Simulation summary

Compound & Space group & System & Theory & Remark & Theoretical electronic band gap [eV] & lab value \\
\hline
cinnabar-type CdTe & P3121 & +1.5% biaxial strain in the (0001) plane, other dimensions held & DFT-PBE & - & 0.00 & unstrained CdTe (F-43m): band gap 1.45 eV (298 K) \\
hexagonal LiO & - & under uniaxial strain of -0.5% in the [11-20] direction & HSE06@PBE & - & 4.41 & unstrained LiO (P63/mmc): optical gap 3.0 eV (powder, 295 K, UV/Vis diffuse reflectance) \\
cubic BaTiO$_3$ & - & - & GW (G0W0@LDA) & - & 3.20 & band gap 3.41 eV (thermal gap from high-temperature equilibrium conductivity (above 600 C), conductivity minimum vs PO2) \\
CuPt-ordered GaAlAs2 & R3m & - & DFT-PBEsol & - & 0.61 & - \\
CdGa$_2$SiO$_6$ & P-6m2 & lattice fixed to that of CdIn$_2$SiO$_6$ & DFT-PBEsol & - & 0.00 & - \\
PbBi2Se4 & - & sheet & HSE06@PBE & - & 1.34 & - \\
ZrSiO$_4$ & Cmmm & - & PBE0 & - & 3.79 & ZrSiO4 (phase not stated): band gap 6.5 eV \\
LuGaPAs & Pmm2 & under biaxial strain of +1.6% in the (010) plane, other dimensions fixed & DFT-PBE & - & 0.23 & - \\
RbTlTe & Pnma & - & DFT-HSE06 & - & 1.74 & - \\
WMoS$_2$Se$_2$ & P3m1 & +1% isotropic strain within the (0001) plane & PBE+D3(BJ) & doubtful: the k-points may have missed a band edge, or a crossing of bands & 0.70 & WMoS2Se2 (alloy, P63/mmc): optical gap 1.74 eV (nanostructure, UV-Vis absorbance) \\
PbSeO3 & - & sheet, -1.5% biaxial strain in its plane & PBE0@PBE & - & 5.70 & - \\
CdMnCl4 & - & sheet & DFT-PBE & - & 1.99 & - \\
GeSi3O8 & P2/m & +2% biaxial strain in the (010) plane, other dimensions held & HSE03 & - & 5.16 & - \\
MoTe$_2$ & - & free-standing 2D crystal, under an in-plane biaxial strain of -1% & DFT-HSE06 & - & 1.65 & - \\
CsLiH$_4$SO$_5$ & Cm & +3% isotropic strain within the (001) plane & DFT-PBE & - & 4.18 & - \\
wurtzite BeTe & - & -1.5% isotropic strain within the (0001) plane & GW (G0W0@PBEsol) & - & 2.91 & unstrained BeTe (F-43m): band gap 2.8 eV (indirect) \\
W$_2$Mo$_2$SSe$_7$ & P3m1 & -1.5% isotropic strain within the (0001) plane & PBE0@PBE & - & 1.78 & - \\
PBr$_3$ & P6$_3$ & -1% isotropic strain within the (0001) plane & DFT (LDA) & - & 2.79 & - \\
Pb2SSe & P4/mmm & - & DFT-PBEsol & - & 0.00 & PbS0.5Se0.5 (alloy, Fm-3m): band gap 0.33 eV (300 K) \\
Ir$_2$Ni$_2$SiGe$_3$ & Pm & +1% isotropic strain within the (001) plane & DFT-PBE & - & 0.00 & - \\
GeBiSbTe4 & - & sheet, +2% biaxial strain in its plane & PBE0@PBE & - & 1.16 & - \\
HfTi$_3$C$_3$N & R3m & - & DFT (LDA) & - & 0.00 & - \\
Cs$_2$LiInBr$_6$ & P4/mmm & lattice fixed to that of Cs$_2$LiInI$_6$ & revPBE+D3(BJ) & - & 0.36 & - \\
SrPbSn$_2$O$_6$ & Pmm2 & - & DFT-r2SCAN & - & 1.68 & - \\
Na6SbBi & P-6m2 & on the lattice of Na6AsBi & DFT-HSE06 & - & 0.67 & - \\
CuAu-type InGaAs$_2$ & - & under uniaxial strain of +1.5% in the [110] direction & PBE+D3(BJ) & - & 0.00 & unstrained Ga0.5In0.5As (alloy, F-43m): band gap 0.75 eV \\
MgHfN$_2$ & I-42d & - & HSE06@PBE & - & 3.68 & - \\
Sb$_2$Te$_3$ & R-3m & external pressure of 6 GPa & r2SCAN+rVV10 & - & 0.00 & Sb2Te3 (rhombohedral, R-3m) at ambient pressure: band gap 0.3 eV \\
Ca$_2$P & R-3m & -1.5% isotropic strain within the (0001) plane & PBE+D3(BJ) & - & 0.00 & - \\
ZrTi3O8 & C222 & -1.5% biaxial strain in the (010) plane & DFT-HSE06 & - & 3.84 & - \\
Li4Ti2SiGeO10 & P-4m2 & +3.6% biaxial strain in the (001) plane, other dimensions held & DFT-PBEsol & - & 3.24 & - \\
RuP$_2$ & Pnnm & lattice fixed to that of RuAs$_2$ & DFT-HSE06 & - & 1.11 & unstrained RuP2 (Pnnm): band gap 1.0 eV (powder, 300 K, handbook value) \\